Computed values

At the MS-PBEl level, orthorhombic Cs2SiP2 [#72] shows an average volume per atom of 36 Å³ per atom. In experiments on it, the volume is 32.66 Å³/atom (diffraction).